Calculated properties

orthorhombic NaLaTi$_{2}$O$_{6}$ (sodium lanthanum titanate) (No. 26) by r2SCAN -> electronic dielectric permittivity ε$_{el}$ (r2SCAN meta-GGA) 5.57
monoclinic NbCuTlRbOTe$_{3}$ (No. 14), substitutional Sb on the Te site by the study of a defect (r2SCAN, against HSE06's band edges) -> dopant formation energy at mid-gap 1.03 eV
tetragonal Ga$_{5}$ZnIr$_{8}$As (No. 99) by r2SCAN -> compression modulus 241 GPa
pyrochlore yttrium dititanate (No. 227) by PBEsol -> shear modulus G 106 GPa, tensile modulus 271 GPa
orthorhombic BeZnS$_{2}$ (No. 31) by HSE06 with spin-orbit coupling where it matters, at 300 K -> HSE06 hole DOS mass 1.03 m₀
RbLaSi2Te2O12 (P312) by r2SCAN+rVV10 -> ρ$_{calc}$ 4.94 g/cm^3, decomposition energy (negative if stable) 45 meV/atom, crystal binding energy relative to isolated atoms 5.25 eV/atom
K2NiF4-type MoSr$_{2}$O$_{4}$ by r2SCAN -> ΔH$_{f}$ -2.75 eV/atom
Ni2VPb (I4/mmm) by r2SCAN -> net magnetic moment μ 0.00 μ_B/atom
cubic gadolinium(III) oxide by HSE06 -> calculated band gap E$_{g}$ 5.15 eV; vs experiment: band gap 5.4 eV (at an unstated temperature)
hexagonal MoTh$_{3}$Ba$_{3}$Sb$_{2}$ (No. 189) by PBEsol -> ρ$_{calc}$ 8.02 g/cm^3, decomposition energy (negative if stable) 297 meV/atom, N(E$_{F}$) 0.82 per eV per atom
orthorhombic ZnInO$_{5}$P (No. 58) by r2SCAN+rVV10 -> mean atomic volume 13.2 Å³/atom
L21 GaHfCo$_{2}$, (110) face by r2SCAN -> work function φ 4.29 eV